Task: estimate the HSE06 result for Se$_{\mathrm{S}}$ (next to 2 Nb and 1 Ta) in a sheet of HfTaNb$_{2}$S$_{8}$ (1/24 substitution).
Answer: electron work function 5.62 eV

Task: estimate the HSE06 result for TaWSe3Te (Imm2).
Answer: electronic density of states near the Fermi level (within about 0.4 eV) 0.350 states/eV per atom

Q: What does r²SCAN+rVV10 give for Mn$_{\mathrm{Ti}}$ in Ti$_{2}$TaSn (P4$_{2}$/mmc) (1/16 substitution) (remark: doubtful: the cells may be in different spin or electronic states, so their differences needn't come from the stated change)?
A: The electronic density of states near the Fermi level (within about 0.4 eV) is 1.065 states/eV per atom and the net magnetic moment of the simulation cell (spin only) is 8.443 Bohr magnetons.

Task: estimate the HSE06 result for Cd$_{\mathrm{Al}}$ (site 1 of 3) in PtCuAl$_{6}$ (Pmmm) (1/24 substitution) (remark: doubtful).
Answer: substitutional energy 0.76 eV

Task: estimate the LDA result for the (100) face of Co$_{2}$Ni (I4/mmm) (4.9 Å thick film).
Answer: electron work function 4.51 eV

Q: What does HSE06 give for the (100) face of InBi$_{3}$Te$_{4}$ (I4/mmm) (6.4 Å thick film) (remark: doubtful)?
A: The electronic density of states near the Fermi level (within about 0.2 eV) is 0.639 states/eV per atom.

Task: estimate the PBEsol0 result for Li$_{4}$Ge$_{2}$S$_{3}$O$_{3}$ (P1).
Answer: calculated bandgap 1.87 eV

Task: estimate the HSE06 result for BeCd$_{2}$Zn$_{5}$Te$_{8}$ (R3m).
Answer: calculated widest gap in the density of states around E$_{F}$ 1.873 eV and calculated occupied-unoccupied gap 1.873 eV

Task: estimate the PBEsol result for a neutral Zn interstitial in Hg5ZnSeTe5 (P1) (36-atom cell, from the pure elements) (remark: doubtful).
Answer: ΔE$_{f}$ 1.11 eV

Q: What does PBEsol give for V$_{\mathrm{C}}$ (q = 0) (site 8 of 8) in W$_{3}$Si$_{5}$C$_{8}$ (Pm) (64 atoms per supercell)?
A: The electronic density of states near the Fermi level (within about 0.4 eV) is 0.372 states/eV per atom.

Task: estimate the M11-L result for La$_{\mathrm{Mg}}$ (q = 0) (next to 2 Cu, 5 La, 4 Mg and 1 Pt) in Mg$_{4}$La$_{2}$PtCu (Amm2) (32 atoms per supercell).
Answer: electronic density of states near the Fermi level (within about 0.4 eV) 0.590 states/eV per atom

Task: estimate the PBEsol result for ZrCuSi (Pnma).
Answer: E$_{f}$ -0.74 eV per atom

Task: estimate the HSE06 result for FeCo3Ga2 (P4/mmm).
Answer: electronic density of states near the Fermi level (within about 0.2 eV) 0.300 states/eV per atom, spin polarisation in the vicinity of the Fermi level -10.60 % and largest local magnetic moment (spin contribution) 3.278 Bohr magnetons

Task: estimate the revTPSS result for V$_{\mathrm{Pd}}$ (q = 0) in Ca$_{4}$PdAg (P4/mmm) (24-atom simulation cell, with respect to the elemental phases) (remark: doubtful: it includes the strain energy of another functional's geometry).
Answer: ΔE$_{f}$ 1.53 eV

Task: estimate the PET-MAD-S 1.6 (machine-learned potential) result for Ca4Ag2InGa (R-3m) (remark: without LO-TO splitting).
Answer: highest Γ-point phonon frequency 188 cm^-1

Q: What does r²SCAN+D3(BJ)-ATM give for Ti$_{9}$ZnIn$_{2}$ (P4/mmm)?
A: The electronic density of states near the Fermi level (within about 0.4 eV) is 1.170 states/eV per atom.

Q: What does r²SCAN+SOC give for V$_{\mathrm{Au}}$ (q = 0) in Mg$_{3}$Pt$_{2}$Au (P4/mmm) (54-atom simulation cell, with respect to the elemental phases) (remark: doubtful: it includes the strain energy of another functional's geometry)?
A: The ΔE$_{f}$ is 1.01 eV.

Task: estimate the r2SCAN result for Mg$_{\mathrm{Cd}}$ (q = 0) (site 3 of 3) in Mg$_{3}$Cd$_{3}$S$_{5}$Te (Cm) (36 atoms per supercell).
Answer: mean radial displacement of the defect's first coordination shell (positive outward) -0.075 angstrom and maximum host-atom displacement 0.083 angstrom

Task: estimate the r²SCAN0 result for In$_{7}$As$_{3}$Sb$_{4}$ (R3m).
Answer: calculated widest gap in the density of states around E$_{F}$ 0.710 eV and calculated occupied-unoccupied gap 0.710 eV

Q: What does AM05 give for BaSr3Pd (Pm-3m) (remark: doubtful: it includes the strain energy of another functional's geometry)?
A: The E$_{f}$ is -0.22 eV per atom.

Q: What does r²SCAN+rVV10 give for the (001) face of PtPd$_{2}$Cu (Cmcm) (7.6 Å thick film)?
A: The electron work function is 5.32 eV.

Q: What does HSE06 give for the (001) face of LaScO$_{3}$ (P2$_{1}$/m) (6.4 Å thick film)?
A: The calculated bandgap is 4.62 eV.
Measurements on bulk LaScO3 (Pnma) find a band gap of 6.0 eV (onset of optical conductivity).

Task: estimate the r²SCAN+D3(BJ) result for a two-dimensional structure of TaPtTe$_{5}$ (Cmcm) (1L).
Answer: cleaving energy 0.40 J/m2

Q: What does r²SCAN+D3(BJ) give for AsP (R$\bar{3}$m)?
A: The calculated bandgap is 0.00 eV.
Measurements on AsP (alloy, Cmce) find a band gap of 0.23 eV (FTIR absorption).

Q: What does MACE-MPA-0 (machine-learned potential) give for ZrPS (P4/nmm)?
A: The V/N is 16.6 Å3/atom.

Q: What does r2SCAN give for Co$_{3}$CuAl$_{2}$ (P4mm)?
A: The net magnetization is 0.64 μB/atom.

Task: estimate the r2SCAN result for La$_{\mathrm{Y}}$ in YRu$_{2}$GeC (Cmcm) (x_La = 25%).
Answer: electronic density of states near the Fermi level (within about 0.4 eV) 0.572 states/eV per atom

Q: What does AM05 give for YAlCO (P63mc)?
A: The calculated widest gap in the density of states around E$_{F}$ is 1.292 eV and the calculated occupied-unoccupied gap is 1.292 eV.

Q: What does mBJ give for Ga4AsP2Bi (P-42m)?
A: The conduction-band effective mass is 0.11 m0.

Task: estimate the BLYP result for the (110) face of half-Heusler TiNiSb (12.5 Å thick film) (remark: doubtful: it includes the strain energy of another functional's geometry).
Answer: surface energy 0.56 J/m2

Q: What does TM give for rock-salt LaTe (Fm-3m)?
A: The calculated bandgap is 0.00 eV.
Measurements on it find a band gap of 0 eV (NaCl type, a metal, no gap).

Task: estimate the r²SCAN+SOC result for V$_{\mathrm{Sc}}$ (q = 0) (site 2 of 2) in MgSc$_{2}$TaN$_{4}$ (P2/m) (32 atoms per supercell).
Answer: electronic density of states near the Fermi level (within about 0.4 eV) 0.053 states/eV per atom